Computed values

## ordered Sn0.5Si0.5O2 (space group Cmmm, No. 65), 5 GPa
rigid-ion Morse (force field) results
volume: 10 Å³/atom

## Mg4AuAl (space group I422)
SCAN results
volume: 20 Å³/atom

## KLi2Bi (space group Pmmn, No. 59)
SevenNet-0 (machine-learned potential) results
volume: 29 Å³/atom

## trigonal BaSi2 (space group P-3m1)
MS-B86bl results
volume: 26 Å³/atom
observed: volume = 25.20 Å³/atom (diffraction)

## Sc6B2InSn (space group Fm-3m)
PET-OMAD-S (machine-learned potential) results
volume: 20 Å³/atom

## AlB2N3 (space group Imm2), at 10 GPa
PBEsol results
volume: 7 Å³/atom

## AgAu2Cu2 (space group C2/m, No. 12)
OFR2 results
volume: 15 Å³/atom

## ordered NbSe0.75S1.25 (space group Cm, No. 8)
HSE06+D3(BJ) results
volume: 19 Å³/atom